Calculated properties

Compound & Space group & Case & Method & Remark & Volume per atom [Å^3/atom] & experimental value \\
\hline
ZrSiS & P4/nmm & - & MACE-MPA-0 (machine-learned potential) & - & 17 & volume 16.86 Å³/atom (diffraction) \\
β-elemental tin & - & - & GFN1-xTB (tight binding) & - & 22 & volume 27.06 Å³/atom (298 K, diffraction) \\
GeIn & Pm-3m & - & DFT (PBEsol) & - & 22 & - \\
wurtzite cadmium(II) telluride & P63mc & - & SevenNet-l3i5 (machine-learned potential) & - & 36 & CdTe (F-43m): volume 34.01 Å³/atom (diffraction) \\
Si2GeSn & P3m1 & +1.5% uniaxial strain along [0001] & r2SCAN meta-GGA & - & 24 & - \\
cubic perovskite BiAlO3 & Pm-3m & at 6 GPa & PET-MAD-S 1.6 (machine-learned potential) & - & 10 & - \\
HfSi3C2Ge2 & P3m1 & - & rev-vdW-DF2 & - & 15 & - \\
Nb2SSe2Te & P3m1 & P3m1-type order, 19% pairs of dissimilar atoms & rev-vdW-DF2 & - & 22 & - \\
WAg & Pmma & - & EAM (force field) & - & 17 & - \\
Cd2Zn3SeTe4 & R3m & pressure: 1 GPa & Stillinger-Weber (force field) & - & 29 & - \\
MgZnSe2 & P63mc & - & DFT-LDA & - & 24 & - \\
NiSi2 & Fm-3m & +3% uniaxial strain along [001] & r2SCAN meta-GGA & - & 13 & unstrained NiSi2 (Fm-3m): volume 13.17 Å³/atom (diffraction) \\
CaCoF4 & Cmmm & - & PET-OMat-S (machine-learned potential) & - & 14 & - \\
ordered Cd0.5Hg0.5S & P3m1 & +0.75% (0001) biaxial strain & PET-OMAD-S (machine-learned potential) & - & 25 & - \\
BaTiO3 & Amm2 & +1% biaxial strain in the (001) plane & MACE-MPA-0 (machine-learned potential) & - & 14 & unstrained BaTiO3 (Amm2): volume 12.85 Å³/atom (diffraction) \\
Ba2SrTi3O9 & Pmm2 & - & DFT (PBE) & - & 13 & - \\
WZ indium monoarsenide & - & - & GFN1-xTB (tight binding) & - & 28 & InAs (F-43m): volume 27.79 Å³/atom (diffraction) \\
ordered Hf0.5Zr0.5O2 & P-4m2 & - & SevenNet-l3i5 (machine-learned potential) & - & 12 & - \\
CdHgZn2S4 & P3m1 & - & DFT (PBEsol) & - & 22 & - \\
Sn2SSe2Te & P3m1 & pressure: 8 GPa & PBE+D3(BJ) & doubtful: the k-mesh, or the interpolation on it, may be too coarse & 22 & - \\
InSbOF5 & C2/m & - & DFT (PBEsol) & - & 16 & - \\
TaSTe & R3m & - & rVV10 & - & 24 & - \\
H2ZrTeO6 & R-3 & at 16 GPa & DFT (PBE) & - & 9 & - \\
ZrTi3Si3Ge & Pm & +3.6% biaxial strain in the (001) plane & PET-OMat-S (machine-learned potential) & - & 17 & - \\